Computed values

Q: What does BEEF-vdW give for orthorhombic NaGe$_3$P$_3$ (space group Pmc2$_1$, no. 26)?
A: The ΔH$_f$ is -0.20 eV/atom.

Task: estimate the PBE0 result for orthorhombic titanium(III) oxide chloride (space group Pmmn, no. 59).
Answer: unit-cell edge length a 3.405 Å, unit cell dimension b 3.772 Å and lattice constant c 8.969 Å
Experiment gives it a = 3.354 Å (295 K, powder X-ray Rietveld refinement, on the paper's own axes).

Task: estimate the MS2 result for rocksalt sodium fluoride (space group Fm$\bar{3}$m, no. 225).
Answer: stiffness matrix element C33 110 GPa, stiffness matrix element C44 28.1 GPa and stiffness matrix element C66 28.1 GPa
Experimentally, NaF (Fm-3m) has a C44 of 28 GPa (300 K).

Task: estimate the revPBE+D3 result for orthorhombic Sr$_4$V$_2$O$_4$(Se$_2$O$_5$)(SeO$_3$)$_4$ (space group Fdd2, no. 43).
Answer: average volume per atom 15.0 Å^3/atom
Experiment gives Sr4V2O4(Se2O5)(SeO3)4 (Fdd2) a volume of 14.90 Å³/atom (296 K, diffraction).

Task: estimate the r2SCAN+D4 result for orthorhombic LaRh (space group Cmcm, no. 63).
Answer: average volume per atom 23.3 Å^3/atom

Task: estimate the RPBE result for orthorhombic dinickel silicide.
Answer: unit-cell edge length a 5.071 Å, unit cell dimension b 3.757 Å and lattice constant c 7.121 Å
Experimentally, it has a = 4.99, b = 3.72, c = 7.06 Å (diffraction, on the paper's own axes).

Task: estimate the optB86b-vdW result for Sr2Co2O5 (space group Ima2).
Answer: spin magnetic moment μ$_S$ on the cobalt atom 2.45 μ_B and spin magnetic moment μ$_S$ on the oxygen atom 0.35 μ_B
In experiments on it, the ordered moment is 3.12 μB (for Co, give or take 0.13, the larger of two, on the octahedral site, at 10 K, by neutron diffraction, on a powder).

Q: What does HSE06 give for Ba2TiGe2O8 (space group Cmm2)?
A: The high-frequency relative permittivity is 3.09.

Task: estimate the optB88-vdW result for orthorhombic EuCdGeSe$_4$ (space group Ama2, no. 40).
Answer: spin magnetic moment μ$_S$ on the europium atom 6.77 μ_B

Q: What does TASK give for orthorhombic Cs$_2$AgVS$_4$ (space group Fddd, no. 70) (geometry optimized at the r²SCAN+rVV10 level)?
A: The theoretical band gap E$_g$ is 1.81 eV.

Task: estimate the QSGW with the vertex result for monoclinic Bi$_3$O$_4$Cl (space group C2/c, no. 15) (r²SCAN-relaxed geometry).
Answer: theoretical band gap E$_g$ 4.68 eV
In the lab, it shows a band gap of 3.16 eV (powder, optical absorption edge).

Q: What does HSE06+D3 give for Ca5(BO3)3F (space group Cm)?
A: The unit-cell edge length a is 8.073 Å, the unit cell dimension b is 15.930 Å, the lattice constant c is 3.503 Å and the unit-cell angle β is 100.72 °.
When Ca5(BO3)3F (Cm) is measured, a = 8.129, b = 16.051, c = 3.539 Å (diffraction structure determination, on the paper's own axes).

Task: estimate the PET-OMAD, harmonic, on a structure that the potential relaxed and DFT didn't result for zincblende zinc(II) selenide (remark: without LO-TO splitting).
Answer: ω$_{max}$(Γ) 208 cm-1
In experiments on it, the highest zone-centre phonon is 205 cm⁻¹ (zinc blende, powder, 300 K, Raman scattering).

Task: estimate the HSEsol result for A15 V$_3$Sn.
Answer: theoretical band gap E$_g$ 0.13 eV
When V3Sn (Pm-3n) is measured, the band gap is 0 eV (A15, a metal, no gap).

Q: What does PBEsol give for pyrochlore yttrium dititanate?
A: The ΔH$_f$ is -3.43 eV/atom.
When it is measured, the formation enthalpy is -3870 kJ/mol, or -3.65 eV/atom (powder, 298.15 K, oxide melt solution calorimetry).

Task: estimate the PBE+D3 result for monoclinic KEuGeS$_4$ (space group P2$_1$, no. 4).
Answer: unit-cell edge length a 6.618 Å, unit cell dimension b 6.485 Å, lattice constant c 8.631 Å and unit-cell angle β 108.24 °

Task: estimate the PBE0 result for B2 ScAl.
Answer: average volume per atom 19.0 Å^3/atom

Task: estimate the revTPSS result for Heusler Co2FeGe (space group Fm-3m).
Answer: ΔH$_f$ -0.25 eV/atom
Measurements on it find a formation enthalpy of -46.39 kJ/mol (powder, 298 K, high-temperature direct synthesis calorimetry).

Q: What does PET-OMATPES (a learned potential that was trained on r2SCAN), at its own relaxed structure and not DFT's give for B1 zirconium monocarbide?
A: The ΔH$_f$ is -1.02 eV/atom.
Experimentally, it has a formation enthalpy of -192 kJ/mol.

Task: estimate the PBE0, Reuss's bound, as under hydrostatic pressure result for galenobismutite (PbBi$_2$S$_4$) (remark: it relaxed far from the starting structure).
Answer: compression modulus 23 GPa
In the lab, it shows a bulk modulus of 51 GPa (galenobismutite, single crystal, third-order Birch-Murnaghan fit to 20.9 GPa, X-ray diffraction under pressure).

Task: estimate the PBE result for C15 ZrFe$_2$ (space group Fd$\bar{3}$m, no. 227).
Answer: stiffness matrix element C33 227 GPa, stiffness matrix element C44 84.1 GPa and stiffness matrix element C66 84.1 GPa

Task: estimate the r2SCANh result for trigonal rubidium iron molybdate (space group P$\bar{3}$m1, no. 164).
Answer: spin magnetic moment μ$_S$ on the iron atom 4.04 μ_B
Experimentally, RbFeMo2O8 (P-3) has an ordered moment of 3.9 μB (for Fe).

Task: estimate the PBE result for corundum-type titanium sesquioxide.
Answer: ΔH$_f$ -2.88 eV/atom
When it is measured, the formation enthalpy is -367 kcal/mol (298 K).

Task: estimate the r2SCAN result for MgIn2S4 (space group Imma).
Answer: average volume per atom 22.2 Å^3/atom
As measured, MgIn2S4 (Fd-3m) has a volume of 21.80 Å³/atom (diffraction).

Q: What does revTPSS give for cubic ruthenium oxide (space group Pa$\bar{3}$, no. 205)?
A: The average volume per atom is 9.5 Å^3/atom.
Experimentally, RuO2 (P42/mnm) has a volume of 10.45 Å³/atom (diffraction).

Q: What does QSGW with the vertex give for tetragonal bismuthyl iodide (space group P4/nmm, no. 129) (geometry optimized at the r²SCAN+rVV10 level)?
A: The theoretical direct gap E$_g$^dir is 2.99 eV.
Experimentally, it has a smallest direct gap of 1.94 eV (298 K, optical absorption).

Q: What does PET-OMATPES (a learned potential that was trained on r2SCAN), at its own relaxed structure and not DFT's give for C14 ScMn2 (space group P63/mmc)?
A: The ΔH$_f$ is -0.18 eV/atom.

Q: What does revPBE+D3 give for monoclinic KYbSiS$_4$ (space group P2$_1$, no. 4)?
A: The unit-cell edge length a is 6.319 Å, the unit cell dimension b is 6.360 Å, the lattice constant c is 8.572 Å and the unit-cell angle β is 109.14 °.
Experiment gives it a = 6.316, b = 6.557, c = 8.571 Å (single crystal, 298 K, single-crystal X-ray diffraction, on the paper's own axes).

Q: What does revTPSS give for cubic LaV$_2$Al$_{20}$ (space group Fd$\bar{3}$m, no. 227)?
A: The magnetization M is 0.00 μB per atom.

Q: What does PBE0 give for AlB2-type vanadium diboride (space group P6/mmm, no. 191)?
A: The magnetization M is 0.00 μB per atom.

Q: What does rev-vdW-DF2 give for orthorhombic osmium diantimonide (space group Pnnm, no. 58)?
A: The unit-cell edge length a is 5.993 Å, the unit cell dimension b is 6.742 Å and the lattice constant c is 3.240 Å.
When OsSb2 (Pnnm) is measured, a = 5.941, b = 6.687, c = 3.211 Å (diffraction, on the paper's own axes).

Task: estimate the rVV10 result for beryl (Be$_3$Al$_2$Si$_6$O$_{18}$).
Answer: stiffness matrix element C33 261 GPa, stiffness matrix element C44 59.3 GPa and stiffness matrix element C66 82.5 GPa
Measurements on it find a C33 of 283.4 GPa (hexagonal, single crystal, 298 K), a C44 of 65.3 GPa (beryl, single crystal, 298 K) and a C66 of 97.25 GPa (beryl).